Calculated properties

Crystal & Space group & Method & Mean atomic volume [Å^3/atom] & experiment \\
\hline
ordered In$_{0.5}$Ga$_{0.5}$As & P3m1 & PET-OMAD-S+D3(BJ) (machine-learned potential) & 24.7 & - \\
Zr$_{2}$HfGeO$_{8}$ & P2/m & PBEsol & 11.8 & - \\
AgGaTe2 & I-42d & r2SCAN & 30.5 & volume = 29.51 Å³/atom (diffraction) \\
SnLiNa$_{2}$ & P6$_{3}$/mmc & PBE & 27.5 & - \\
ordered Sn$_{0.625}$Ge$_{0.125}$Si$_{0.25}$ & Cm & GFN1-xTB (tight binding) & 29.1 & - \\
MnMo & Cmmm & MACE-MPA-0 (machine-learned potential) & 13.7 & - \\
Ga$_{4}$In$_{2}$PSbAs$_{4}$ & Pm & LDA & 24.4 & - \\
Si6Sn5Ge & P31m & PBEsol & 25.9 & - \\
Li$_{2}$CPN & Fmm2 & PET-OMat-S (machine-learned potential) & 18.6 & - \\
ZnGaPS & R3m & PBEsol & 19.7 & - \\
gallium antimonide & - & SevenNet-0+D3(BJ) (machine-learned potential) & 28.8 & - \\
nickel bromide & R-3m & MACE-MPA-0+D3(BJ) (machine-learned potential) & 23.0 & volume = 24.21 Å³/atom (diffraction) \\
ordered GaAl$_{0.5}$In$_{0.5}$O$_{3}$ & Cm & PBE & 11.6 & - \\
Ga7AlSb3As5 & Pm & PET-MAD-S 1.6 (machine-learned potential) & 25.0 & - \\
β-lithium aluminide & Fd-3m & r2SCAN+D3(BJ) & 15.5 & - \\
ordered ZnSe$_{0.25}$Te$_{0.75}$ & Cm & Stillinger-Weber (force field) & 26.9 & - \\
Ti$_{3}$TaGe$_{2}$Si$_{6}$ & C2 & PET-OMat-S (machine-learned potential) & 14.8 & - \\
Sn$_{2}$Si$_{2}$GeC$_{3}$ & R3m & PBE & 15.9 & - \\
ordered Sn$_{0.5}$Ge$_{0.25}$Si$_{0.25}$O$_{2}$ & C2 & MACE-MPA-0 (machine-learned potential) & 18.2 & - \\
AgLi & P4/mmm & LAK & 17.2 & AgLi (Pm-3m): volume = 15.90 Å³/atom (diffraction) \\
Ba4HfZrSn2O12 & I4/mmm & PBE & 14.8 & - \\
PdSr$_{2}$O$_{3}$ & Immm & PET-MAD-S 1.6 (machine-learned potential) & 15.1 & volume = 15.05 Å³/atom (diffraction) \\
Hf2Zr2C3N & R-3m & PET-MAD-S 1.6 (machine-learned potential) & 12.6 & - \\
Al$_{4}$YLa$_{3}$O$_{12}$ & Im-3m & PBE & 10.9 & - \\